Task: estimate the DFT-PBEsol result for Cu(100) with Zn in a quarter of its top layer (remark: the added element's arrangement is assumed).
Answer: work function φ 4.55 eV

As measured, NiSi (Pnma) has a work function of 4.84 eV.
Q: What does r²SCAN+rVV10//rev-vdW-DF2 give for the (011) surface of NiSi (Pnma) (outer planes as cut: Si2/Si2/Ni2/Ni2 at depths of 0.0/1.0/1.7/2.1 Å, axes: 5.2 × 3.4 × 5.6 Å) (remark: not checked against measurements; the surface reconstructs far from this termination)?
A: The work function φ is 4.58 eV.

Q: What does optB88-vdW//rev-vdW-DF2 give for the (011) face of orthorhombic Rh$_2$Si (Pnma) (outer planes as cut: Si2/Si2/Rh2/Rh2 at depths of 0.0/1.0/1.1/2.1 Å, axes: 5.5 × 3.9 × 7.4 Å) (remark: not checked against measurements)?
A: The work function φ is 4.92 eV.

Measurements on Ni2Si (Pnma) find a work function of 4.94 eV.
Task: estimate the RPBE//rev-vdW-DF2 result for the (111) face of orthorhombic Ni$_2$Si (Pnma) (outer planes as cut: Ni/Ni/Ni/Ni at depths of 0.0/0.1/0.3/0.4 Å, axes: 5.0 × 3.7 × 7.0 Å) (remark: not checked against measurements).
Answer: work function φ 4.45 eV

Task: estimate the RPBE on rescaled PBEsol geometries result for the (223) face of NiSi$_2$ (CaF₂ structure, non-reconstructed, cut off-axis from (111), complete Si–Ni–Si sandwich atop each terrace, step-edge termination with the third lowest PBEsol energy midway between the Si-rich and Ni-rich limits, fewest neighbors on Ni (4), 1 fewer Si per edge repeat than bulk and terraces account for) (remark: not checked against measurements).
Answer: work function φ 4.40 eV

Task: estimate the r²SCAN+rVV10//rev-vdW-DF2 result for the (110) face of monoclinic CuAl (C2/m) (outer planes as cut: Cu/Al/Cu/Al at depths of 0.0/0.2/0.6/1.0 Å, axes: 12.1 × 4.1 × 6.9 Å) (remark: not checked against measurements).
Answer: work function φ 4.63 eV

Measurements on CoSi2 (Fm-3m) find a work function of 4.55 eV (polycrystal).
Q: What does optB88-vdW//rev-vdW-DF2 give for the (331) face of cubic CoSi$_2$ (Fm$\bar{3}$m) (outer planes as cut: Si/Si/Co/Si at depths of 0.0/0.6/0.9/1.2 Å) (remark: not checked against measurements)?
A: The work function φ is 5.32 eV.

Experimentally, ZrAl3 (phase not stated) has a work function of 3.31 eV (1400 K, approximate).
Task: estimate the RPBE//rev-vdW-DF2 result for the (001) face of tetragonal ZrAl$_3$ (I4/mmm) (outer planes as cut: Al2/Al/Zr/Al2 at depths of 0.0/2.2/2.3/4.3 Å, axes: 4.0 × 4.0 × 17.3 Å) (remark: not checked against measurements).
Answer: work function φ 4.11 eV

Q: What does DFT-r2SCAN give for the (100) surface of FeAl (Pm-3m) (17.0 Å slab, cut between atomic planes 1.42 Å apart, with Fe outermost on one side and Al on the other, reconstructed in a cell of 2.84 × 5.68 Å) (remark: a lower, probably false magnetic state was set aside)?
A: The work function φ (on the side cut with Fe outermost) is 4.16 eV and the work function φ (on the side cut with Al outermost) is 3.15 eV.

Task: estimate the RPBE//rev-vdW-DF2 result for the (101) face of orthorhombic RhSi (Pnma) (outer planes as cut: Si/Rh2/Rh2/Si at depths of 0.0/0.2/1.9/2.2 Å, axes: 5.6 × 3.1 × 6.4 Å) (remark: not checked against measurements).
Answer: work function φ 4.32 eV

Task: estimate the PBEsol on r²SCAN+rVV10 geometries result for the (111) surface of TiN with a full NH overlayer where the next nitrogen layer would lie (remark: an idealized termination).
Answer: work function φ 2.54 eV

Task: estimate the optB88-vdW//rev-vdW-DF2 result for the (100) face of orthorhombic TiSi (Pnma) (outer planes as cut: Ti/Si/Si/Ti at depths of 0.0/0.9/1.4/2.3 Å, axes: 6.5 × 3.6 × 5.0 Å) (remark: not checked against measurements).
Answer: work function φ 3.29 eV

Q: What does DFT-PBEsol give for the molybdenum (110) surface with a quarter of its top-layer atoms replaced by antimony (remark: the added element's arrangement is assumed)?
A: The work function φ is 4.37 eV.

Q: What does RPBE on rescaled PBEsol geometries give for the (501) face of cubic RuAl (Pm$\bar{3}$m) (unreconstructed, vicinal to Al-ended (100), lowest-energy edge termination in PBEsol at midway chemical potentials, whose least coordinated atom is Al with 6 neighbours, with 0.5 more Al atoms per period than the crystal and its terraces would have) (remark: not checked against measurements)?
A: The work function φ is 3.51 eV.

Q: What does RPBE on rescaled PBEsol geometries give for the (310) face of MoSi$_2$ (C11b structure, unreconstructed, vicinal to (110)) (remark: not checked against measurements)?
A: The work function φ is 4.42 eV.

In the lab, TaSi2 (P6222) shows a work function of 4.71 eV (298 K).
Q: What does r²SCAN+rVV10//rev-vdW-DF2 give for the (10$\bar{1}$2) face of hexagonal TaSi$_2$ (P6$_4$22) (outer planes as cut: Si/TaSi/Ta/TaSi at depths of 0.0/0.4/0.8/1.3 Å) (remark: not checked against measurements)?
A: The work function φ is 4.46 eV.

Q: What does DFT-PBEsol give for the (1 1 $\bar{1}$)-oriented surface of WSi$_2$ (C11b structure, unreconstructed, vicinal to (110), third lowest-energy edge termination in PBEsol at midway chemical potentials, whose least coordinated atom is W with 5 neighbours, with 1 fewer Si atom per period than the crystal and its terraces would have) (remark: not checked against measurements)?
A: The work function φ is 3.98 eV.

Task: estimate the r²SCAN+rVV10 result for the tungsten (110) surface with a quarter of its top-layer atoms replaced by magnesium (remark: the added element's arrangement is assumed).
Answer: work function φ 4.59 eV

When IrSi (Pnma) is measured, the work function is 5.08 eV (photoemission in UHV).
Q: What does rev-vdW-DF2 give for the (201) face of orthorhombic IrSi (Pnma) (outer planes as cut: IrSi/IrSi/Ir/Si at depths of 0.0/1.0/1.2/1.6 Å, axes: 5.6 × 3.3 × 6.3 Å) (remark: not checked against measurements)?
A: The work function φ is 5.11 eV.

Q: What does r²SCAN+rVV10 give for the ruthenium (0001) surface with a quarter of its top-layer atoms replaced by titanium (remark: the added element's arrangement is assumed)?
A: The work function φ is 4.91 eV.

When Ti5Si3 (P63/mcm) is measured, the work function is 3.71 eV.
Q: What does optB88-vdW//rev-vdW-DF2 give for the (0001) face of hexagonal Ti$_5$Si$_3$ (P6$_3$/mcm) (outer planes as cut: Ti2/Ti3Si3/Ti2/Ti3Si3 at depths of 0.0/1.3/2.6/3.8 Å) (remark: not checked against measurements)?
A: The work function φ is 3.26 eV.

When Rh (Fm-3m) is measured, the work function is 4.98 eV (thermionic).
Q: What does LDA on rescaled PBEsol geometries give for the (331) face of cubic Rh (Fm$\bar{3}$m) (off-cut from (111), not reconstructed) (remark: not checked against measurements)?
A: The work function φ is 5.14 eV.

Q: What does r²SCAN+rVV10 give for the (0001) surface of cobalt covered by one quarter of a monolayer of carbon (remark: the added element's arrangement is assumed)?
A: The work function φ is 5.59 eV.

Q: What does RPBE on rescaled PBEsol geometries give for the (3 2 $\bar{1}$)-oriented surface of cubic NiAl (Pm$\bar{3}$m) (off-cut from (110), not reconstructed) (remark: not checked against measurements)?
A: The work function φ is 4.44 eV.